First-principles data

- Cu5Al (space group Cmmm), on the lattice of Ni5Al: GGA-PBEsol (remark: without LO-TO splitting) highest zone-center phonon 359 cm⁻¹
- Sc3As2 (space group R-3m): HISS density of states within about 0.2 eV of the Fermi level 0.556 states/eV per atom
- MgCd2Zn2Te5 (space group Imm2): HSE computed band gap 2.00 eV
- AlBN2 (space group Pmn21, No. 31): r²SCAN volume 8.0 Å³ per atom
- Rb2K2BeAsP (space group R3m, No. 160), -3% strain applied along the [11-20] axis: PET-OMat-S (machine-learned potential) energy relative to the unstrained cell 2.383 meV/atom, uniaxial stress, positive in tension -0.692 GPa
- alpha′-CoFe: WC magnetic moment 2.26 μB per atom; vs experiment: saturation moment per atom 2.42 μB (magnetization)
- Zr3Nb3Ir2 (space group R32, No. 155): MACE-MPA-0 (machine-learned potential) formation energy -0.36 eV per atom
- Sc2ZrN3 (space group Immm), -1.5% uniaxial strain along [010], other dimensions held: GGA-PBEsol (remark: without LO-TO splitting) highest zone-center phonon 556 cm⁻¹
- SiGeCl4 (space group Pmn21, No. 31): HSE06+D3 lattice constant a 4.084 Å, lattice constant b 6.793 Å, lattice constant c 13.14 Å, density 2.209 g/cm³, mean distance to the nearest neighbour 2.089 Å, shortest distance from Ge to its first shell of neighbours 2.145 Å
- AlGe2Sb (space group I-42d): GGA-PBEsol lowest optical phonon at the zone centre (negative if imaginary) 56.95 cm⁻¹
- BaFeO3 (space group Pm-3m, No. 221): r²SCAN volume 12.2 Å³ per atom; vs experiment: BaFeO3 (R3m): volume 13.08 Å³/atom (293 K, diffraction)
- ScHfCuZn (space group P4mm, No. 99): PET-OMAD-S (machine-learned potential) formation energy -0.24 eV per atom
- Hg6S5Se (space group P3m1): GGA-PBEsol formation energy -0.20 eV per atom
- Zn2SnTe3Se (space group Cm, No. 8): r²SCAN mean distance from Se to its 3 nearest neighbours 2.526 Å, mean distance from Te to its 3 nearest neighbours 2.697 Å
- chalcopyrite-type zinc germanium diphosphide: r²SCAN volume 19.9 Å³ per atom; vs experiment: volume 20.05 Å³/atom (diffraction)
- La2ZnSi (space group Fm-3m, No. 225): r2SCAN+D3(BJ) formation energy -0.50 eV per atom